DFT-PBEsol run on MgScRuCu (F-43m) finished: elastic stiffness coefficient c44 = 65.20 GPa, unscreened plasma energy averaged over polarisation directions = 2.993 eV, orientationally averaged ρλ figure of merit = 27.91 10⁻¹⁶ Ω m², Poisson's ratio (Hill) = 0.343, longitudinal acoustic velocity (polycrystalline average) = 5.194 km s⁻¹, aggregate shear-wave velocity VS = 2.538 km s⁻¹
SevenNet-0 (machine-learned potential) run on BaMgIn3 (I-4m2), biaxially strained by +1% in the (001) plane, cell otherwise fixed finished: lowest zone-centre optic mode frequency (negative when imaginary) = 25.67 cm-1
DFT-PBEsol run on Hf4ON (Cmmm) finished: atomic volume = 15.1 A^3/atom
PBEsol+U run on AgCu2VSe4 (P-42m) (remark: without LO-TO splitting) finished: highest-frequency Γ mode without LO–TO splitting = 345 cm-1
DFT-HSE06 run on CrB-type ScSi (remark: without LO-TO splitting) finished: highest-frequency Γ mode without LO–TO splitting = 401 cm-1
DFT-r2SCAN run on TaIrRhNi (Pmmm) finished: density = 16.02 g/cc, mean nearest-neighbor separation = 2.673 angstrom, lattice parameter a = 3.695 angstrom, length of lattice vector b = 3.864 angstrom, c-axis length = 3.883 angstrom, average Ta-site bond length (12 nearest neighbors) = 2.697 angstrom
DFT-r2SCAN run on TaW2ReP4 (P-6m2) finished: basal-plane ρe-ph at 300 K = 30.29 uOhm cm, electron-phonon coupling constant λ = 0.504, mean free path of electrons at 300 K = 4.958 nm
r2SCAN+D4 run on Cs2Li4AsSb (Pmm2) finished: atomic volume = 29.2 A^3/atom
DFT (LDA) run on Ti8In (I4/mmm) finished: atomic volume = 16.5 A^3/atom
rVV10+SOC run on fluorite-type PtAl2 (Fm-3m), +2.4% [111] uniaxial strain finished: atomic volume = 17.9 A^3/atom [observed: unstrained PtAl2 (Fm-3m): volume = 17.20 Å³/atom (diffraction)]
DFT-HSE06 run on Sc2SbS (R-3m) finished: elastic stiffness coefficient c13 = 63.13 GPa, elastic stiffness coefficient c33 = 149.1 GPa, elastic stiffness coefficient c44 = 71.40 GPa, Poisson's ratio (Hill) = 0.237, longitudinal acoustic velocity (polycrystalline average) = 5.744 km s⁻¹, aggregate shear-wave velocity VS = 3.373 km s⁻¹
PET-OMAD-S (machine-learned potential) run on PdTe5 (P2/m), [100]–[010] shear strain: +3.6% finished: lowest zone-centre optic mode frequency (negative when imaginary) = 62.96 cm-1